Q: What does DFT (r2SCAN) give for a substitutional As impurity at the P site (AsP) in tetragonal Ag2NaPS4 [I-42m, No. 121] (site fraction 1/4)?
A: The calculated largest eigenvalue gap in the neighborhood of the Fermi level is 1.566 eV and the calculated gap between the highest occupied and lowest unoccupied levels is 1.566 eV.

Q: What does GW (G0W0 from r²SCAN) give for orthorhombic NbCuK2S4 [Fddd, No. 70]?
A: The calculated largest eigenvalue gap in the neighborhood of the Fermi level is 3.444 eV and the calculated gap between the highest occupied and lowest unoccupied levels is 3.444 eV.

Task: estimate the hybrid DFT (HSE06) result for NbCoGe [F-43m].
Answer: calculated largest eigenvalue gap in the neighborhood of the Fermi level 1.648 eV and calculated gap between the highest occupied and lowest unoccupied levels 1.648 eV

Q: What does DFT (r2SCAN) give for Si substituting for Al in Cd4Al6O12Te [I-43m] (1 in 12) (remark: doubtful: the moment doesn't fit the electron count, so bands are partly filled on this k-mesh)?
A: The calculated largest eigenvalue gap in the neighborhood of the Fermi level is 2.881 eV and the calculated gap between the highest occupied and lowest unoccupied levels is 0.000 eV.

Task: estimate the hybrid DFT (HSE06) result for a substitutional Ga impurity at the B site (GaB) (site 2 of 2) in orthorhombic Al2B3N5 [Imm2, No. 44] (doped with 6.67% gallium).
Answer: calculated largest eigenvalue gap in the neighborhood of the Fermi level 4.456 eV and calculated gap between the highest occupied and lowest unoccupied levels 4.456 eV

Task: estimate the hybrid DFT (HSE06) result for a substitutional Te impurity at the S site (TeS) in wurtzite ZnS [P6_3mc, No. 186] (doped with 5.56% tellurium).
Answer: calculated largest eigenvalue gap in the neighborhood of the Fermi level 3.046 eV and calculated gap between the highest occupied and lowest unoccupied levels 3.046 eV
As measured, undoped ZnS (2H, P63mc) has a band gap of 3.91 eV (2 K, gap at Gamma).

Task: estimate the DD-PBE0 result for a neutral vacant Se site (VSe) (site 1 of 3) in rhombohedral ordered MoSe1.5Te0.5 [R3m, No. 160] (24-site supercell).
Answer: calculated largest eigenvalue gap in the neighborhood of the Fermi level 0.440 eV and calculated gap between the highest occupied and lowest unoccupied levels 0.440 eV
Experiment gives MoSe1.5Te0.5 (alloy, P63/mmc) an optical gap of 1.42 eV (1 layer, photoluminescence peak).

Task: estimate the optB88-vdW result for Lu substituting for La in La2Y2Zr3O12 [R-3] (1 in 4).
Answer: calculated largest eigenvalue gap in the neighborhood of the Fermi level 4.152 eV and calculated gap between the highest occupied and lowest unoccupied levels 4.152 eV

Q: What does HLE16 give for a neutral Sn interstitial (Sn_i) in tetragonal SnZn2Se4 [P-42m, No. 111] (28-site supercell)?
A: The calculated largest eigenvalue gap in the neighborhood of the Fermi level is 0.342 eV and the calculated gap between the highest occupied and lowest unoccupied levels is 0.342 eV.

Q: What does B3LYP give for a substitutional Cd impurity at the Au site (CdAu) in cubic NbAu3Te4 [P-43m, No. 215] (site fraction 1/12) (remark: doubtful)?
A: The calculated largest eigenvalue gap in the neighborhood of the Fermi level is 0.861 eV and the calculated gap between the highest occupied and lowest unoccupied levels is 0.861 eV.

Task: estimate the hybrid DFT (HSE06) result for monoclinic ordered Hg0.4Zn0.6Te [Cm, No. 8].
Answer: calculated largest eigenvalue gap in the neighborhood of the Fermi level 0.958 eV and calculated gap between the highest occupied and lowest unoccupied levels 0.958 eV

Task: estimate the hybrid DFT (HSE06) result for Zn substituting for Ga in GaB4As5 [Cm] (1 in 5) (remark: doubtful).
Answer: calculated largest eigenvalue gap in the neighborhood of the Fermi level 0.595 eV, total magnetization of the cell 0.000 μB and largest on-site spin moment 0.000 μB

Task: estimate the hybrid DFT (HSE06) result for Se substituting for Te (site 3 of 4) in GeBi4Te7 [P-3m1] (3.57% Se).
Answer: calculated largest eigenvalue gap in the neighborhood of the Fermi level 0.939 eV and calculated gap between the highest occupied and lowest unoccupied levels 0.939 eV
As measured, undoped GeBi4Te7 (P-3m1) has a band gap of 0.21 eV (powder, temperature dependence of resistivity in the intrinsic region).

Task: estimate the HSE06+D3(BJ) result for a substitutional Sb impurity at the As site (SbAs) (6-fold site) in monoclinic As2SSe2 [C2/m, No. 12] (site fraction 1/12).
Answer: calculated largest eigenvalue gap in the neighborhood of the Fermi level 1.047 eV and calculated gap between the highest occupied and lowest unoccupied levels 1.047 eV
When undoped As2SSe2 (amorphous) is measured, the optical gap is 1.62 eV (298 K, glass; edge at 15% transmission, 0.178 cm thick (absorption about 8 cm-1), optical transmission).

Q: What does DSH give for a substitutional Ga impurity at the Al site (GaAl) (site 2 of 4) in orthorhombic Al4InPAs4 [Imm2, No. 44] (site fraction 1/20)?
A: The calculated largest eigenvalue gap in the neighborhood of the Fermi level is 2.258 eV and the calculated gap between the highest occupied and lowest unoccupied levels is 2.258 eV.

Q: What does TASK give for PtN2 [Pa-3]?
A: The calculated largest eigenvalue gap in the neighborhood of the Fermi level is 1.626 eV and the calculated gap between the highest occupied and lowest unoccupied levels is 1.626 eV.